Calculations on Pt (Fm-3m) with PBE yield a D(E) averaged from about 0.2 eV below to about 0.2 eV above EF of 1.764 states/eV per atom, a Fermi-surface average of vF of 4.364 10⁵ m/s, a polarization-averaged intraband plasma energy of 8.857 eV and an orientation-averaged ρλ product of 3.483 10⁻¹⁶ Ω m². Experiment gives Pt (Fm-3m) a plasma energy of 5.15 eV (Drude fit by eye to infrared optical constants).
Calculations on hexagonal close-packed Ti with PBE yield a D(E) averaged from about 0.2 eV below to about 0.2 eV above EF of 1.079 states/eV per atom and a Fermi-surface average of vF of 2.551 10⁵ m/s.
Calculations on TiNi2Zr (Fm-3m) with RPBE yield a D(E) averaged from about 0.2 eV below to about 0.2 eV above EF of 1.356 states/eV per atom and a Fermi-surface average of vF of 3.048 10⁵ m/s.
Calculations on CsCl-type CoGa with r2SCAN yield a D(E) averaged from about 0.2 eV below to about 0.2 eV above EF of 0.527 states/eV per atom, a Fermi-surface average of vF of 2.795 10⁵ m/s, an arithmetic mean of the Voigt and Reuss shear moduli of 83.66 GPa, a VRH Young's modulus of 220.6 GPa, an elastic stiffness coefficient c11 of 263.3 GPa and an elastic stiffness coefficient c12 of 172.2 GPa.
With PBEsol, we obtain for WTaNb2C4 (P4/mmm) (constrained to the HfTaNb2C4 lattice) (remark: doubtful) a D(E) averaged from about 0.2 eV below to about 0.2 eV above EF of 0.397 states/eV per atom.
With PBEsol, we obtain for ZrV2C3 (I4/mmm) (on the lattice of ZrTa2C3) a D(E) averaged from about 0.2 eV below to about 0.2 eV above EF of 0.675 states/eV per atom, a polarization-averaged intraband plasma energy of 4.229 eV, a Drude ħω_p (ab-plane component) of 4.286 eV, an unscreened plasma frequency along c of 4.112 eV, an orientation-averaged ρλ product of 9.584 10⁻¹⁶ Ω m² and a bulk resistivity × MFP, basal plane of 9.314 10⁻¹⁶ Ω m².
Calculations on CuNi2Si (Fm-3m) with PBEsol yield a D(E) averaged from about 0.2 eV below to about 0.2 eV above EF of 0.515 states/eV per atom, a Fermi-surface average of vF of 6.077 10⁵ m/s, an elastic stiffness coefficient c11 of 215.1 GPa, an elastic stiffness coefficient c12 of 216.2 GPa and an elastic stiffness coefficient c44 of 112.2 GPa.
With PBE, we obtain for fcc Ir (+3.6% uniaxial strain parallel to [001]) a D(E) averaged from about 0.2 eV below to about 0.2 eV above EF of 0.996 states/eV per atom, a Fermi-surface average of vF of 7.458 10⁵ m/s, a polarization-averaged intraband plasma energy of 10.25 eV, a Drude ħω_p (ab-plane component) of 10.16 eV, an unscreened plasma frequency along c of 10.42 eV and an orientation-averaged ρλ product of 3.771 10⁻¹⁶ Ω m². As measured, Ir (Fm-3m) has a product of resistivity and mean free path of 3.8 10⁻¹⁶ Ω m² (film, 295 K, by Fuchs' model, Fuchs-Sondheimer fit of resistivity against thickness).
With PBEsol, we obtain for VZr2CN2 (P3m1) a D(E) averaged from about 0.2 eV below to about 0.2 eV above EF of 0.394 states/eV per atom, an arithmetic mean of the Voigt and Reuss shear moduli of 167.4 GPa, a VRH Young's modulus of 415.2 GPa, an elastic stiffness coefficient c11 of 469.9 GPa, an elastic stiffness coefficient c12 of 133.1 GPa and an elastic stiffness coefficient c13 of 184.6 GPa.
Calculations on LiAgSb2 (P4/nmm) with LAK (remark: doubtful) yield a D(E) averaged from about 0.2 eV below to about 0.2 eV above EF of 0.413 states/eV per atom.
Calculations on Al4PN3 (R3m) with LDA yield a D(E) averaged from about 0.2 eV below to about 0.2 eV above EF of 0.109 states/eV per atom.
With PBEsol, we obtain for rhombohedral Sb (at a pressure of 0.5 GPa) (remark: doubtful) a D(E) averaged from about 0.2 eV below to about 0.2 eV above EF of 0.074 states/eV per atom, a polarization-averaged intraband plasma energy of 2.563 eV, an orientation-averaged ρλ product of 70.32 10⁻¹⁶ Ω m², a bulk resistivity × MFP, basal plane of 59.33 10⁻¹⁶ Ω m² and a bulk resistivity × MFP, c direction of 111.7 10⁻¹⁶ Ω m².
Calculations on body-centered cubic Ta (+1% (001) biaxial strain, out-of-plane dimension fixed) with PBEsol yield a D(E) averaged from about 0.2 eV below to about 0.2 eV above EF of 1.335 states/eV per atom, a Fermi-surface average of vF of 5.973 10⁵ m/s, a polarization-averaged intraband plasma energy of 8.882 eV, a Drude ħω_p (ab-plane component) of 8.846 eV, an unscreened plasma frequency along c of 8.954 eV and an orientation-averaged ρλ product of 4.229 10⁻¹⁶ Ω m². Measurements on unstrained Ta (Im-3m) find a plasma energy of 7.2 eV (295 K, Drude fit) and a plasma energy of 6.2 eV.
With RPBE, we obtain for CoTe2 (Pnnm) a D(E) averaged from about 0.2 eV below to about 0.2 eV above EF of 0.802 states/eV per atom, a spin polarization near the Fermi level of -6.93 % and a largest on-site spin moment of 0.327 μ_B.
With PBEsol, we obtain for MoAl3 (Pm-3m) a D(E) averaged from about 0.2 eV below to about 0.2 eV above EF of 0.782 states/eV per atom, a Fermi-surface average of vF of 3.903 10⁵ m/s, a spin polarization near the Fermi level of 37.86 %, a largest on-site spin moment of 0.600 μ_B, a polarization-averaged intraband plasma energy of 5.615 eV and an orientation-averaged ρλ product of 8.290 10⁻¹⁶ Ω m².
With LDA, we obtain for TaNbRu2 (P4/mmm) a D(E) averaged from about 0.2 eV below to about 0.2 eV above EF of 0.826 states/eV per atom and a Fermi-surface average of vF of 4.212 10⁵ m/s.
With LDA, we obtain for CsBi (P4/mmm) a D(E) averaged from about 0.2 eV below to about 0.2 eV above EF of 0.438 states/eV per atom and a Fermi-surface average of vF of 8.689 10⁵ m/s.
With r2SCAN, we obtain for Heusler ScNi2Sn a D(E) averaged from about 0.2 eV below to about 0.2 eV above EF of 0.600 states/eV per atom and a Fermi-surface average of vF of 3.911 10⁵ m/s.
With PBEsol, we obtain for B2 MgLa (Pm-3m) a D(E) averaged from about 0.2 eV below to about 0.2 eV above EF of 0.989 states/eV per atom, a Fermi-surface average of vF of 3.722 10⁵ m/s, a polarization-averaged intraband plasma energy of 3.825 eV and an orientation-averaged ρλ product of 14.32 10⁻¹⁶ Ω m².
Calculations on NaAlSi (P4/nmm) ((001)-plane biaxial strain: +2%) with PBEsol yield a D(E) averaged from about 0.2 eV below to about 0.2 eV above EF of 0.141 states/eV per atom, a polarization-averaged intraband plasma energy of 2.184 eV, a Drude ħω_p (ab-plane component) of 2.657 eV, an unscreened plasma frequency along c of 0.434 eV, an orientation-averaged ρλ product of 50.46 10⁻¹⁶ Ω m² and a bulk resistivity × MFP, basal plane of 34.34 10⁻¹⁶ Ω m².
With LDA, we obtain for stumpflite (PtSb) a D(E) averaged from about 0.2 eV below to about 0.2 eV above EF of 0.443 states/eV per atom and a Fermi-surface average of vF of 7.846 10⁵ m/s.
Calculations on TiHfCO (P4/mmm) with r2SCAN yield a D(E) averaged from about 0.2 eV below to about 0.2 eV above EF of 0.386 states/eV per atom, a Fermi-surface average of vF of 6.362 10⁵ m/s, an arithmetic mean of the Voigt and Reuss shear moduli of 156.4 GPa, a VRH Young's modulus of 388.5 GPa, an elastic stiffness coefficient c11 of 462.4 GPa and an elastic stiffness coefficient c12 of 220.3 GPa.
With LDA, we obtain for AlB2-type VB2 (P6/mmm) (at 5 GPa) a D(E) averaged from about 0.2 eV below to about 0.2 eV above EF of 0.376 states/eV per atom, a Fermi-surface average of vF of 5.165 10⁵ m/s, a polarization-averaged intraband plasma energy of 6.306 eV, a Drude ħω_p (ab-plane component) of 6.018 eV, an unscreened plasma frequency along c of 6.847 eV and an orientation-averaged ρλ product of 6.959 10⁻¹⁶ Ω m².
With r2SCAN, we obtain for body-centered cubic Sn a D(E) averaged from about 0.2 eV below to about 0.2 eV above EF of 0.554 states/eV per atom, a Fermi-surface average of vF of 15.46 10⁵ m/s, a polarization-averaged intraband plasma energy of 11.71 eV, an orientation-averaged ρλ product of 5.789 10⁻¹⁶ Ω m² and a relative energy ΔE (β-Sn structure = 0) of 124.3 meV per atom.